Calculated properties

| Crystal | Symmetry | experiment | Functional | Result |
|---|---|---|---|---|
| scacchite (MnCl$_{2}$) | R$\bar{3}$m | a = 3.69, c = 17.52 Å (scacchite, X-ray powder diffraction) | r²SCAN+U+rVV10 | lattice constant a 3.692 Å; lattice constant c 17.426 Å |
| TlTiO(PO$_{4}$) | Pna2$_{1}$ | a = 12.906, b = 6.468, c = 10.519 Å (293 K, diffraction, on the paper's own axes) | r²SCAN+rVV10 | lattice constant a 12.893 Å; lattice constant b 6.473 Å; lattice constant c 10.518 Å |